Simulation summary

SnSSe (space group P2$_{1}$/m) was studied in HSEsol, where its theoretical band gap equals 1.2 eV. Experimentally, SnSSe (alloy, P-3m1) has a band gap of 1.59 eV (nanostructure, diffuse reflectance). Within DFT-PBEsol, BaTaO3 (space group Pm-3m) is found to have a longitudinal speed of sound in a polycrystal of 6.067 km/s, a transverse speed of sound in a polycrystal of 3.352 km/s and an elastic Debye temperature of 465.9 K. Sc$_{2}$InAl$_{2}$N$_{5}$ (space group R$\bar{3}$m) was studied in MACE-MPA-0 (machine-learned potential), where its volume equals 11 Å³/atom. 3R-YCuO$_{2}$ (-0.5% uniaxial strain parallel to [0001]) was studied in DFT-PBEsol, where its lowest optical phonon at the zone centre (negative if imaginary) equals 122.7 cm⁻¹, its mean electronic relative permittivity equals 5.032, its long-wavelength refractive index (mean over directions) equals 2.243 and its birefringence (extraordinary less ordinary index) equals -0.140. Within PET-MAD-S 1.6 (machine-learned potential), K$_{5}$AgS$_{3}$ (space group P$\bar{6}$2m) is found to have a volume of 33 Å³/atom. LiNbO2 (space group P63/mmc) was studied in DFT-PBE (remark: doubtful), where its mean electron mass equals 1.79 m_e. CsKAu$_{2}$ (space group P4/mmm) was studied in PET-OMat-S (machine-learned potential), where its elastic constant C44 equals 6.94 GPa. AgScTe$_{2}$ (space group P4/mmm) (at a pressure of 1 GPa) was studied in DFT-PBE, where its density equals 6.545 g/cm³, its mean distance to the nearest neighbour equals 2.954 Å and its shortest distance from Ag to another atom equals 2.954 Å. Gd$_{2}$YO$_{2}$ (space group I4/mmm) was studied in DFT-PBE, where its net moment equals 2.9 μB/atom. Within DFT (LDA), Ti2CN (space group P-3m1) (+1.5% uniaxial strain along [0001]) is found to have a density of states within about 0.2 eV of the Fermi level of 0.409 states/eV per atom and a mean Fermi velocity of 3.801 10⁵ m/s. Within DFT-PBE, fcc Fe (remark: not the ground state; doubtful) is found to have a Poisson's ratio (Hill average) of 0.196, a longitudinal speed of sound in a polycrystal of 6.510 km/s, a transverse speed of sound in a polycrystal of 4.004 km/s and an elastic Debye temperature of 600.0 K. In experiments on Fe (Im-3m), the Debye temperature is 457 K (calorimetric, from low-temperature heat capacity). In experiments on Fe (bcc, Im-3m), the Poisson's ratio is 0.291. In experiments on Fe (phase not stated), the longitudinal speed of sound is 5950 m/s (polycrystal, 293 K, isotropic, unbounded solid) and the transverse speed of sound is 3240 m/s (Armco iron (commercially pure)). γ-Si$_{3}$N$_{4}$ (at a pressure of 3 GPa) was studied in DFT-PBEsol, where its volume equals 8 Å³/atom. When Si3N4 (P63/m) at ambient pressure is measured, the volume is 10.39 Å³/atom (200 K, diffraction). Within DFT-PBEsol, NbWMoC3 (space group P-6m2) (P-6m2 order with 0% unlike pairs) is found to have a volume of 11 Å³/atom. Within revPBE+D3, MgZnO$_{2}$ (space group Pmn2$_{1}$) (-3% axial strain along [010] at fixed cross-section) (remark: without LO-TO splitting) is found to have a top optical phonon of 568 cm-1. SbTaO$_{4}$ (space group Cmmm) was studied in DFT-PBEsol, where its energy of formation equals -2.1 eV/atom. Within DFT (LDA), InGaSe$_{2}$ (space group R3m) (+2.4% uniaxial strain parallel to [11$\bar{2}$0]) (remark: doubtful: the gap is so narrow that the bands may be crossed or inverted) is found to have a theoretical smallest direct gap of 0.080 eV. Within HSE06@PBE, HfZrO$_{4}$ (space group P$\bar{4}$m2) (-0.8% uniaxial strain parallel to [110]) is found to have a theoretical smallest direct gap of 6.382 eV. TaSTe (space group R3m) was studied in optB88-vdW, where its density of states within about 0.2 eV of the Fermi level equals 1.005 states/eV per atom and its mean Fermi velocity equals 2.001 10⁵ m/s. Within GW (G0W0@PBE), w-BN (under biaxial strain of -1.6% in the (11$\bar{2}$0) plane) is found to have a theoretical smallest direct gap of 10.30 eV. Measurements on BN (hexagonal (h-BN), P63/mmc) find a smallest direct gap of 6.4 eV (film, 300 K, photocurrent spectroscopy). Within MACE-MPA-0 (machine-learned potential), Ga$_{2}$PAs (space group Cm) (-0.8% uniaxial strain parallel to [001]) is found to have an energy relative to the unstrained cell of 0.412 meV/atom and a uniaxial stress, positive in tension of -0.735 GPa. W$_{2}$S$_{3}$Se (space group Cm) was studied in SCAN, where its theoretical band gap equals 1.0 eV. Li$_{2}$CS$_{3}$ (space group P6$_{3}$/mcm) was studied in MACE-MPA-0 (machine-learned potential), where its lowest optical phonon at the zone centre (negative if imaginary) equals 52.96 cm⁻¹. Within revPBE, CaNaO$_{2}$ (space group P4/mmm) (remark: doubtful) is found to have a density of states within about 0.4 eV of the Fermi level of 1.076 states/eV per atom. YSc$_{2}$AlN$_{4}$ (space group I4/mmm) (+2% uniaxial strain parallel to [100]) was studied in LAK, where its mean electron mass equals 0.32 m_e. ST12 Ge was studied in GFN1-xTB (tight binding), where its bulk modulus equals 59 GPa. When it is measured, the bulk modulus is 76 GPa (Ge-III, st12, pressure derivative fixed at 5, compression). Ge$_{3}$Si$_{5}$ (space group Pmm2) was studied in SevenNet-0 (machine-learned potential) (remark: without LO-TO splitting), where its top optical phonon equals 384 cm-1. CoPtNi$_{4}$Cu$_{2}$ (space group P3m1) (at a pressure of 7.5 GPa) was studied in DFT-PBE, where its net moment equals 0.5 μB/atom. Within DFT-PBEsol, insoluble anhydrite (CaSO$_{4}$) (under biaxial strain of -2.4% in the (001) plane) is found to have a theoretical band gap of 6.2 eV. Within mBJ, rhombohedral BiFeO$_{3}$ (space group R3c) (under biaxial strain of +1.2% in the (0001) plane) is found to have a net moment of 0.0 μB/atom. As measured, BiFeO3 (perovskite) has a saturation moment per atom of 0.01 μB (in a saturating field, 5 K, weak ferromagnetism of canted antiferromagnet, epitaxial film, SQUID magnetometry). GaAlN$_{2}$ (space group P3m1) was studied in PET-MAD-S 1.6 (machine-learned potential), where its volume equals 11 Å³/atom. AlRuO$_{3}$ (space group Pm$\bar{3}$m) was studied in DFT-r2SCAN (remark: not the ground state), where its Poisson's ratio (Hill average) equals 0.271, its longitudinal speed of sound in a polycrystal equals 7.882 km/s, its transverse speed of sound in a polycrystal equals 4.418 km/s and its elastic Debye temperature equals 682.7 K. Within rSCAN, Hf$_{2}$Nb$_{2}$Mo$_{2}$C$_{5}$ (space group Cm) (under biaxial strain of +1.6% in the (001) plane) is found to have a density of states within about 0.4 eV of the Fermi level of 0.342 states/eV per atom.